Simulation summary

* ZrS₂ [P2₁/c]: DFT (PBEsol) lattice parameter a 6.045 angstrom, lattice parameter b 6.342 angstrom, c lattice constant 6.303 angstrom
* (101̄0)-oriented Zr₂HfN₃ surface [P3̄m1], film 5.5 angstroms in thickness: vdW-DF-cx (remark: doubtful: it includes the strain energy of another functional's geometry) surface energy 3.13 J/m²
* hexagonal GaS, two-dimensional (2D) nanosheet, 2L: DFT-LDA calculated band gap Eg 1.92 eV [experiment: GaS (hexagonal layered, P63/mmc): optical gap 3.02 eV (few layers, film, 2 layers, UV-visible absorption spectroscopy)]
* SnCs₂Br₂I₄ [I4/mmm]: DFT (PBE) (remark: without LO-TO splitting) highest phonon wavenumber at q = 0 (without LO–TO splitting) 184 cm^-1
* NiSbSe₄ [P2/m], neutral interstitial Sb, 24 atoms/cell: DFT (PBEsol) maximum host-atom displacement Δr_max 2.607 angstrom
* PbCdSnTe3 [P3m1], neutral Te vacancy (next to 3 Pb and 3 Sn), 24-atom cell, from the pure elements: PET-OMat-S (machine-learned potential) defect formation energy 1.57 eV
* HfSSe, neutral vacancy on the Hf sublattice (next to 1 S and 5 Se) in a sheet, 27 atoms/cell: HSE06 hybrid DFT (remark: doubtful) electron affinity (EA) 4.53 eV
* ZnNaAs [P4/nmm], neutral As-on-Na antisite, 24-atom cell, μi = μi(pure element): r2SCAN meta-GGA defect formation energy 2.61 eV
* (100)-oriented Al₂NiCo surface [Pmma], film 8.1 angstroms in thickness: DFT (PBE) E_vac − EF 4.81 eV
* cubic perovskite SnBaO₃, Rb substitutional on Ba, substituted fraction x = 1/7: DFT (PBE) (remark: doubtful: it includes the strain energy of another functional's geometry) ΔE_sub 4.42 eV
* (010)-oriented GaAl₂InAs₃Sb surface [Cm], film 10.4 angstroms in thickness: PET-OMAD-S (machine-learned potential) surface energy 0.60 J/m²
* (111)-oriented antifluorite Ir₂P surface, film 9.7 angstroms in thickness: DFT (PBE) E_vac − EF 4.96 eV
* GeSb₂Se₂Te₂ [R3m], Bi substitutional on Sb (site 2 of 2), substituted fraction x = 1/8: rev-vdW-DF2 lattice parameter a 4.173 angstrom, c lattice constant 39.93 angstrom, average distance from the dopant site to its 6 nearest neighbors 3.051 angstrom, volumetric strain based on volume per atom 0.657 %
* CsMnSb [P4/nmm]: DFT (PBEsol) largest atomic spin magnetic moment 3.758 Bohr magnetons [experiment: ordered moment 4.31 μB (for Mn, at 10 K, by neutron diffraction)]
* α-cristobalite SiO₂ [P4₁2₁2], neutral vacancy on the O sublattice, oxygen-rich, 24 atoms/cell: PBE+D3(BJ) (remark: doubtful: it includes the strain energy of another functional's geometry) defect formation energy 5.00 eV
* (112̄0)-oriented Ga₂PAs surface [P3m1], film 5.9 angstroms in thickness: DFT-LDA electron affinity (EA) 4.74 eV
* ReMoSe₄, two-dimensional (2D) nanosheet: DFT (PBE) E_vac − EF 4.37 eV
* In2TeSe [R3m], sheet, 2 layers: PBE+D3(BJ) ⟨dNN⟩ 2.755 angstrom, vertical height h between the lowest and highest atoms 13.84 angstrom, average interlayer distance d 8.231 angstrom
* (112̄0)-oriented Zn₃CdO₄ surface [P3m1], film 5.0 angstroms in thickness: DFT (PBE) surface energy 0.76 J/m²
* ReZrSi [P31m], Ti substitutional on Zr, substituted fraction x = 1/9: DFT (PBEsol) DOS near EF (about ±0.4 eV) 0.271 states/eV per atom
* tausonite (TiSrO₃), neutral vacancy on the Ti sublattice, 40-atom cell, μi = μi(pure element): MACE-MPA-0 (machine-learned potential) defect formation energy 14.62 eV
* Ti₅Te₄ [I4/m], neutral vacancy on the Te sublattice, tellurium-rich, 27 atoms/cell: DFT (PBE) defect formation energy 3.56 eV
* ZrHfSr₂N₄ [C2/m]: DFT (PBEsol) (remark: doubtful: the gap is so narrow that the bands may be inverted) harmonic average of the effective mass of holes over crystal directions 0.396 m_0
* fcc Th: optB88-vdW volume 32.2 Å3/atom [experiment: volume 32.86 Å³/atom (diffraction)]